Computed values

CoPd (P-6m2)
functional: GAM
density of states within about 0.2 eV of the Fermi level: 1.168 states/eV per atom
spin polarisation near the Fermi level: -77.21 %
largest spin moment on one atom: 2.122 μB
experiment: CoPd (alloy, Fm-3m): ordered moment 2 μB (for Co, neutron diffuse scattering)

Ni2RhSc4 (0001) surface (R-3m), t_film = 7.2 Å
functional: DFT-LDA
density of states within about 0.2 eV of the Fermi level: 0.703 states/eV per atom

Ga2NiY (0 0 1) surface (Cmcm), t_film = 13.1 Å
functional: SOGGA
density of states within about 0.2 eV of the Fermi level: 0.683 states/eV per atom

Ti3ZnAl (Cmcm), (001) surface, 7.8 Å film
functional: r2SCAN meta-GGA
density of states within about 0.2 eV of the Fermi level: 1.185 states/eV per atom

In3Sn (1 1 1) surface (Pm-3m), t_film = 5.4 Å
functional: DFT-LDA
remark: doubtful
density of states within about 0.2 eV of the Fermi level: 0.413 states/eV per atom

Pd4RhY5 (1 0 1) surface (P4/mmm), t_film = 10.1 Å
functional: vdW-DF3-opt2
density of states within about 0.2 eV of the Fermi level: 0.574 states/eV per atom

Al4IrNi2Rh, slab model of the (11-20) surface, film thickness ~8 Å, {110}-oriented with respect to the parent cubic axes, Co in place of the outermost Al
functional: HSE06 hybrid DFT
density of states within about 0.2 eV of the Fermi level: 0.276 states/eV per atom
spin polarisation near the Fermi level: -13.33 %
largest spin moment on one atom: 2.407 μB

ScHfRhCo (F-43m)
functional: HISS
density of states within about 0.2 eV of the Fermi level: 0.267 states/eV per atom
spin polarisation near the Fermi level: 77.36 %
largest spin moment on one atom: 1.711 μB

Au5Cu4Ga2 (1 0 0) surface (C2/m), t_film = 8.6 Å
functional: HSE06 hybrid DFT
density of states within about 0.2 eV of the Fermi level: 0.242 states/eV per atom

MoNb2Ti (F-43m)
functional: HSE06 hybrid DFT
density of states within about 0.2 eV of the Fermi level: 1.203 states/eV per atom
mean Fermi velocity: 5.465 10⁵ m/s

IrSi2Y2 (1 0 0) surface (P4/mbm), t_film = 12.9 Å
functional: HSE06 hybrid DFT
density of states within about 0.2 eV of the Fermi level: 0.477 states/eV per atom

V5Cu (Cmmm), (010) surface, 12.0 Å film
functional: vdW-DF-cx
density of states within about 0.2 eV of the Fermi level: 1.588 states/eV per atom

CoRuY2 (1 1 0) surface (Fm-3m), t_film = 14.1 Å
functional: WC
density of states within about 0.2 eV of the Fermi level: 0.951 states/eV per atom

AgIrSc2 (1 1 0) surface (Fm-3m), t_film = 9.3 Å
functional: HSE06 hybrid DFT
density of states within about 0.2 eV of the Fermi level: 0.530 states/eV per atom

GaNiPtRh (1 1 0) surface (F-43m), t_film = 8.4 Å
functional: r2SCAN meta-GGA
density of states within about 0.2 eV of the Fermi level: 0.747 states/eV per atom
spin polarisation near the Fermi level: -47.60 %
largest spin moment on one atom: 1.038 μB

CoFeSb4 (1 1 0) surface (P2/m), t_film = 8.4 Å
functional: HSEsol
density of states within about 0.2 eV of the Fermi level: 0.075 states/eV per atom
spin polarisation near the Fermi level: 98.80 %
largest spin moment on one atom: 2.639 μB